hexagonal KMnP3O9 (P-6c2, hexagonal) was studied in r²SCAN+U, where its volume per atom equals 14.0 A^3/atom. triclinic Fe7Si3O10(OH)8 (P1, triclinic) was studied in r²SCAN+U+rVV10, where its bulk modulus B equals 77 GPa. MgSb2O6 (P321) was studied in G0W0@r²SCAN, where its theoretical Eg,dir − Eg (G0W0, no excitonic effects) equals 0.08 eV. RbIn3Ta3WO12 (R-3m) was studied in r²SCAN, where its bulk modulus B equals 145 GPa. Within r²SCAN+D4, trigonal W8Sb3As3Se16 (P3, trigonal) is found to have a mass density of 7.79 g/cm³ and an E_hull (compound itself excluded from the hull) of 19 meV atom⁻¹. orthorhombic KNbTeO6 (Ima2, orthorhombic) was studied in PBEsol, where its magnetization M equals 0.00 μB per atom. The (0001) facet of rhombohedral Bi16Se3 (R-3m, rhombohedral) was studied in r²SCAN+D4, where its E_surf equals 0.20 J/m2. triclinic AlMoSb11As11Te36 (P1, triclinic) was studied in r²SCAN+rVV10, where its shear modulus of elasticity equals 16 GPa and its tensile modulus equals 39 GPa. The (001) facet of orthorhombic ZrIrZn (Cmcm, orthorhombic) was studied in LDA, where its vacuum work function equals 4.78 eV. Within r²SCAN+rVV10, Cs3Sr2Ni8Ge8 (P4/mmm) is found to have a mass density of 5.51 g/cm³, an E_hull (compound itself excluded from the hull) of 168 meV atom⁻¹, a cohesive energy per atom of 3.97 eV per atom and a total density of states (TDOS) at EF of 0.65 per eV per atom. orthorhombic MoRuSi (Pnma, orthorhombic) was studied in r²SCAN, where its magnetization M equals 0.00 μB per atom. rhombohedral Dy2O3 (R-3m, rhombohedral) was studied in r²SCAN, where its volume per atom equals 13.5 A^3/atom. As measured, Dy2O3 (Ia-3) has a volume of 15.01 Å³/atom (diffraction). Within a learned potential, on slabs that it relaxed and DFT didn't, tetragonal Mn4Ni9Hg6 (P4/m, tetragonal) is found to have an area-weighted surface energy of the Wulff shape (MLIP-relaxed slabs, no DFT relaxation) of 1.45 J/m2, a fractional contribution of the dominant facet family to the Wulff surface area, using MLFF-relaxed rather than DFT-relaxed slabs of 33 %, an equilibrium morphology flatness from MLFF-optimised slabs without DFT re-optimisation of 1, an elongation of the Wulff polyhedron based on surface slabs relaxed by a machine-learned force field instead of DFT of 1.16 and an ECS sphericity from MLFF-relaxed slabs without DFT relaxation of 0.94. Within r²SCAN, rhombohedral Y4AgSi3As2 (R-3m, rhombohedral) is found to have a formation energy of -1.11 eV per atom. Within r²SCAN, the (10-14) surface of Ba2SbBr (R-3m) is found to have an E_surf of 0.30 J/m2. A neutral Cd vacancy in CdAl3SiP5 (P21) (Cd-rich) was studied in r²SCAN, where its E_form equals 3.53 eV.